DFT results

* Y2CN2O2 in P63/mmc, +2.25% uniaxial strain along [0001]: r2SCAN meta-GGA atomic volume 14 Å^3/atom
* orthorhombic GeSi3O8 in Cmmm: DFT (PBEsol) atomic volume 8 Å^3/atom
* hexagonal Ti2Se in P6_3/mmc: SevenNet-0 (machine-learned potential) atomic volume 18 Å^3/atom [measured: Ti2Se (Pnnm): volume = 16.46 Å³/atom (diffraction)]
* trigonal TiZr2Te6 in P-3m1: r2SCAN+D3(BJ) atomic volume 29 Å^3/atom
* tetragonal Hf5BN4 in I4/m, external pressure of 6 GPa: HSEsol atomic volume 12 Å^3/atom
* CaF2-type NiSi2: DFT-LDA atomic volume 13 Å^3/atom [measured: volume = 13.17 Å³/atom (diffraction)]
* monoclinic K4H2ClBr in P2/m: PET-OMat-S (machine-learned potential) atomic volume 29 Å^3/atom
* 2H-SiC in P6_3mc, +1.6% [1-100] uniaxial strain: SCAN atomic volume 10 Å^3/atom [measured: unstrained SiC (P63mc): volume = 10.34 Å³/atom (diffraction)]
* hexagonal Al2Cu4HfY in P-6m2: DFT (PBEsol) atomic volume 16 Å^3/atom
* hexagonal BeKAs in P-6m2: DFT (PBEsol) atomic volume 22 Å^3/atom
* Ag2GeTe3 in Imm2: r2SCAN meta-GGA atomic volume 31 Å^3/atom
* orthorhombic ZnCdMg2Se3S in Amm2: AM05 atomic volume 25 Å^3/atom
* trigonal Zr2SSeTe2 in P3m1, external pressure of 0.5 GPa: r2SCAN+D3(BJ) atomic volume 27 Å^3/atom
* trigonal MoNbS3Se in P3m1: rVV10 atomic volume 20 Å^3/atom
* rhombohedral TaLaCa2O6 in R-3, under biaxial strain of +0.8% in the (0001) plane: r2SCAN meta-GGA atomic volume 15 Å^3/atom
* tetragonal WV2 in I4/mmm: rMS-RPBEl atomic volume 14 Å^3/atom
* cubic ZnAgYLa in F-43m: PET-MAD-S 1.6 (machine-learned potential) atomic volume 25 Å^3/atom
* rhombohedral TaO in R-3m: vdW-DF2 atomic volume 12 Å^3/atom [measured: TaO (Fm-3m): volume = 10.50 Å³/atom (diffraction)]
* tetragonal PtIr2Ti3 in P4/mmm: HISS+SOC atomic volume 15 Å^3/atom
* cubic Ga2CaO4 in Fd-3m: PET-OMAD-S (machine-learned potential) atomic volume 12 Å^3/atom [measured: Ga2CaO4 (P21/c): volume = 13.29 Å³/atom (diffraction)]
* In4Al3P7 in R3m: PET-MAD-S 1.6 (machine-learned potential) atomic volume 23 Å^3/atom
* CsRb2Bi3Te2SSe3 in Cm: r2SCAN meta-GGA atomic volume 35 Å^3/atom
* NiWB2 in Pm: MS0 atomic volume 9 Å^3/atom
* orthorhombic In2CuAg in Amm2: DFT (PBEsol) atomic volume 19 Å^3/atom
* trigonal SnHgSe in P3m1: r2SCAN meta-GGA atomic volume 29 Å^3/atom
* orthorhombic Ir2Sc3YMg4 in Amm2, under biaxial strain of -1.5% in the (010) plane: MS-B86bl atomic volume 22 Å^3/atom
* CaMnSn in P4/nmm: DFT (PBEsol) (remark: not the ground state) atomic volume 24 Å^3/atom [measured: volume = 25.16 Å³/atom (diffraction)]
* triclinic InLiNa2Br2Cl4 in P1: PET-MAD-S 1.6 (machine-learned potential) atomic volume 26 Å^3/atom
* orthorhombic Al2In2NSb3 in Pmm2: r2SCAN meta-GGA atomic volume 26 Å^3/atom
* hexagonal Cd2Ti in P6/mmm: DFT-LDA atomic volume 18 Å^3/atom
* tetragonal ZnMg2N2 in I4/mmm, external pressure of 4 GPa: r2SCAN meta-GGA atomic volume 11 Å^3/atom
* tetragonal PdKRb2Cl6 in I4/m: vdW-DF3-opt1 atomic volume 28 Å^3/atom